Simulation summary

Formula	Space group	Case	Theory	Remark	Result	measured
W2ZrN3	No. 155	-	DFT-PBEsol	-	density of states within about 0.4 eV of the Fermi level 0.349 states/eV per atom; shear modulus (Hill average) 200.1 GPa; Young's modulus (Hill average) 504.8 GPa; elastic constant C11 618.4 GPa; elastic constant C12 195.3 GPa; elastic constant C13 201.4 GPa	-
ordered Sn0.25Si0.75	No. 187	uniaxial strain ε = -0.5% along [0001]	DFT (LDA)	-	calculated band gap 0.00 eV	-
AgCa2As	No. 225	-	DFT-HSE06	doubtful: the k-points may have missed a band edge, or a crossing of bands	calculated band gap 0.33 eV	-
Ti2ZrGeO8	No. 65	-	TM	-	calculated smallest direct gap 2.094 eV	-
Cd3Zr2	No. 129	keeping the Zr2Au3 lattice	DFT-PBEsol	-	lowest optical phonon at the zone centre (negative if imaginary) 23.80 cm⁻¹	-
CaMnF6	R-3	+1% biaxial strain in the (0001) plane	WC	-	largest spin moment on one atom 2.650 μB	-
NdInOSe2	P4/nmm	-	DFT-r2SCAN	-	volume 22.2 Å³/atom	-
ordered SnTe0.75Se0.25	No. 5	-	DFT-r2SCAN	-	lowest optical phonon at the zone centre (negative if imaginary) -68.57 cm⁻¹	-
Zn5Be2S4Se3	No. 160	-	PET-OMAD-S (machine-learned potential)	-	volume 19.1 Å³/atom	-
Ti2TaC	No. 194	-	DFT-HSE06	-	energy of formation -0.51 eV/atom	-
AlPt3	No. 221	-3.6% equibiaxial strain in (001), other strain components zero	DFT-HSE06	without LO-TO splitting	top optical phonon 270 cm-1	-
Cs2CaCl4	I4/mmm	-	PBEsol+D3	-	volume 34.1 Å³/atom	-
Pt2MgCaO6	No. 146	-	DFT-r2SCAN	without LO-TO splitting	top optical phonon 631 cm-1	-
MgBi2O6	P42/mnm	+0.5% biaxial strain in the (001) plane	DFT-r2SCAN	-	lattice constant a 4.867 Å; lattice constant c 9.728 Å; density 7.758 g/cm³; mean distance to the nearest neighbour 2.091 Å; shortest distance from O to its first shell of neighbours 2.087 Å; longest distance from O to its first shell of neighbours 2.115 Å	unstrained MgBi2O6 (P42/mnm): a = 4.826, c = 9.719 Å (powder)
Ti2BiLiO6	No. 99	-	vdW-DF3-opt1	-	lowest optical phonon at the zone centre (negative if imaginary) 58.88 cm⁻¹	-
AlLuY2O	No. 123	under 5 GPa	DFT-PBEsol	without LO-TO splitting	top optical phonon 480 cm-1	-